Simulation summary

ordered Sn0.1875Ge0.8125 [Cm, monoclinic], Tl_Sn (site 3 of 3), on 1 of 6 sublattice sites by r2SCAN+SOC (remark: doubtful: it includes the strain energy of another functional's geometry) → ΔE_sub 0.9 eV
PtCu6Zn [P4/mmm] by r2SCAN → near-Fermi-level density of states (DOS, window half-width ≈ 0.4 eV) 0.280 states/eV per atom
moganite (silicon(IV) oxide) [C2/c, monoclinic], Li_Si (site 2 of 2), on 1 of 18 sublattice sites by HSE06 → calculated widest band gap in the vicinity of the Fermi level 4.105 eV, calculated highest occupied to lowest unoccupied eigenvalue gap 1.501 eV, total magnetization of the cell 3 Bohr magnetons, maximum site-projected spin moment 0.736 Bohr magnetons; vs experiment: undoped SiO2 (P3221): optical gap = 9.65 eV (low-loss EELS onset)
barium hydride nitride [P-3m1, trigonal], As_N, on 1 of 9 sublattice sites by HSE06 (remark: doubtful: it includes the strain energy of another functional's geometry) → ΔE_sub -0.4 eV
RbAgSiF6 [P312, trigonal], F_i^0, calculated in a cell of 27 atoms by r2SCAN → maximum change in position of a host atom 0.593 angstrom
CsYCdBr6 [P312, trigonal], Br_i^0, relative to the pure elements, supercell of 27 atoms by optPBE-vdW (remark: doubtful: it includes the strain energy of another functional's geometry) → formation energy E_f 0.3 eV
Rh5Ge2Si(100) surface [Pbam, orthorhombic], 10.7 Å slab by PET-OMat-S (machine-learned potential) → surface energy per unit area 1.5 J m⁻²
WMoS2Se2 [C2/m], sheet, 3 layers by vdW-DF3-opt2 (remark: doubtful) → IP 4.9 eV
Na3Mn2SbO6 [C2/m] by r2SCAN+rVV10 → calculated widest band gap in the vicinity of the Fermi level 1.201 eV, calculated highest occupied to lowest unoccupied eigenvalue gap 1.201 eV
La2H5(110) surface [I41/amd, tetragonal], 5.8 Å slab by PBEsol → E_vac − E_F 2.1 eV
Pd2In3 [P4/mbm, tetragonal] by r2SCAN → near-Fermi-level density of states (DOS, window half-width ≈ 0.2 eV) 0.353 states/eV per atom
CsBeCuS2 [Cmme, orthorhombic], Mg_Be, on 1 of 8 sublattice sites by PBEsol → ΔE_sub -0.6 eV